{"formula": "AgInTe2", "sg": "I-42d", "observed": "smallest direct gap = 1.12 eV (300 K, absorption), band gap = 0.96 eV", "xc": "GW (G0W0@r2SCAN)", "calculated least direct gap [eV]": 1.11, "calculated band gap with spin-orbit coupling [eV]": 0.93, "calculated least direct gap with spin-orbit coupling [eV]": 0.93}
{"formula": "PrLuSe3", "sg": "Cmcm", "case": "on the r2SCAN+rVV10 structure", "xc": "G0W0@PBE", "remark": "4f levels left out", "calculated least direct gap [eV]": 1.79}